- triclinic SnGe$_{7}$Si$_{4}$ in P1, no. 1: HSE06 calculated energy band gap 0.91 eV
- orthorhombic Ga$_{3}$Al$_{2}$AsSb$_{4}$ in Imm2, no. 44: r2SCAN calculated energy band gap 0.67 eV
- r-BN, at 1 GPa: MN12-SX calculated energy band gap 5.35 eV [measured: BN (3-layer polytype, R3m) at ambient pressure: optical gap = 5.95 eV (8 K, micro-photoluminescence)]
- tetragonal HfSc$_{2}$Ru$_{3}$ in P4/mmm, no. 123: HSE06 calculated energy band gap 0.00 eV
- monoclinic CaC$_{2}$ in C2/c, no. 15, in the SrC$_{2}$ lattice: DD-RSH-CAM calculated energy band gap 4.98 eV
- hcp Ni in P63/mmc: optB86b-vdW calculated energy band gap 0.00 eV [measured: Ni (phase not stated): band gap = 0 eV (a metal, no gap)]
- trigonal CdZnTe$_{2}$ in P3m1, no. 156, in the MgZnTe$_{2}$ lattice: r2SCAN calculated energy band gap 1.30 eV
- orthorhombic InCuHfSe$_{3}$ in Cmcm, no. 63: PBEsol calculated energy band gap 0.21 eV